| compound | symmetry | system | theory | remark | result | measured |
|---|---|---|---|---|---|---|
| FeIr₇ intermetallic | Fm3̄m | at 20 gigapascals | GGA-PBEsol | not the ground state | net moment 0.14 μB/atom | - |
| Ca4CdAs | P4/mmm | - | BEEF-vdW | - | energy of formation -0.51 eV/atom | - |
| Sn₂Al₂Se₃S | Fmm2 | uniaxial [010] strain of -4.5% | GGA-PBEsol | - | computed band gap 0.00 eV | - |
| r-BN | - | (0001) biaxial strain, ε = -0.75% | r²SCAN+rVV10 | - | lattice constant a 2.483 Å; lattice constant c 9.675 Å; density 2.393 g/cm³; mean distance to the nearest neighbour 1.434 Å; shortest distance from B to its first shell of neighbours 1.434 Å; longest distance from B to its first shell of neighbours 1.434 Å | unstrained BN (rhombohedral, R3m): a = 2.504, c = 10.01 Å (hexagonal axes), density = 2.25 g/cm³ |
| BaSbAs | P3m1 | - | optB88-vdW | doubtful | mean Fermi velocity 6.459 10⁵ m/s | - |
| Mg₂LaAg intermetallic | F4̄3m | - | optPBE-vdW | without LO-TO splitting | top optical phonon 209 cm-1 | - |
| AgHg2InSe4 | I-42m | -1% biaxial strain in the (001) plane | r²SCAN+D3(BJ) | - | volume 28.2 Å³/atom | - |
| silver tin cadmium chloride (Ag₂SnCdCl₆) | R3 | - | GW (G0W0 from r²SCAN) | - | computed smallest direct gap 4.566 eV | - |
| lanthanum gallium carbide (La₃GaC) | Pm3̄m | - | PBEsol+SOC | - | density of states within about 0.2 eV of the Fermi level 0.772 states/eV per atom | - |
| calcium magnesium cadmium oxide (CaMg₂CdO₄) | Cmmm | - | GGA-PBEsol | - | transverse speed of sound in a polycrystal 4.021 km/s; elastic Debye temperature 588.4 K | - |
| cesium potassium cobalt selenide (CsK₂Co₃Se₆) | C2/m | - | PET-OMat-S (machine-learned potential) | - | shear modulus (Hill average) 25.93 GPa; Young's modulus (Hill average) 66.12 GPa; highest zone-centre vibration of the computed cell 255.1 cm⁻¹; energy of mixing from KCoSe2 and CsCoSe2 in the R-3m structure 9.018 meV/atom; Poisson's ratio (Hill average) 0.275; longitudinal speed of sound in a polycrystal 3.987 km/s | - |
| InB₄N₅ | Imm2 | - | LDA | doubtful: it includes the strain energy of another functional's geometry | energy of formation -0.93 eV/atom | - |
| barium tin oxide (Ba₂Sn₃O₈) | C2/m | (001) biaxial strain, ε = +1.5% | PBEsol+D3 | - | computed smallest direct gap 2.460 eV | - |
| rhodium tantalum oxide (RhTaO₄) | I4₁md | - | LDA | - | volume 10.9 Å³/atom | - |
| La2Co3Ge | R-3m | - | PET-OMat-S (machine-learned potential) | - | shear modulus (Hill average) 26.01 GPa; Young's modulus (Hill average) 71.63 GPa; elastic constant C11 154.7 GPa; elastic constant C12 56.96 GPa; elastic constant C13 71.90 GPa; elastic constant C33 167.4 GPa | - |
| NbAuPd intermetallic | Cmme | - | r²SCAN+SOC | - | density of states within about 0.2 eV of the Fermi level 0.611 states/eV per atom | - |
| aluminum telluride (AlTe) | Fm3̄m | uniaxial [001] strain of +0.75% | LDA+SOC | - | density of states within about 0.2 eV of the Fermi level 0.454 states/eV per atom; mean Fermi velocity 9.607 10⁵ m/s | - |
| CIn₄Cl₆O | R3m | - | HSE06+D3(BJ) | without LO-TO splitting | top optical phonon 2288 cm-1 | - |
| Ti3S2Se2Te2 | P3m1 | - | r²SCAN+D3(BJ) | - | density 5.049 g/cm³; mean distance to the nearest neighbour 2.534 Å; lattice constant a 3.557 Å; lattice constant c 18.63 Å; mean distance from the Ti site to its 6 nearest neighbours 2.577 Å | - |
| manganese nitride (Mn₂N) | P6₃/mmc | at 4 gigapascals | r²SCAN | - | lowest optical phonon at the zone centre (negative if imaginary) 169.5 cm⁻¹ | - |
| magnesium cadmium zinc sulfide (MgCdZnS₃) | R3m | - | HSEsol | - | computed smallest direct gap 2.818 eV | - |
| VFe2Si | Fm-3m | at 7.5 GPa | PET-OMat-S (machine-learned potential) | without LO-TO splitting | top optical phonon 356 cm-1 | - |
| tin sulfide (SnS) | Pnma | +2.4% [001] uniaxial strain, lateral dimensions fixed | GGA-PBEsol | - | computed band gap 0.66 eV | unstrained SnS (alpha-SnS, orthorhombic Pnma): band gap = 1.05 eV |
| tantalum niobium arsenide (TaNbAs₄) | Cm | +3% [001] uniaxial strain, lateral dimensions fixed | r²SCAN | - | lowest optical phonon at the zone centre (negative if imaginary) 124.3 cm⁻¹ | - |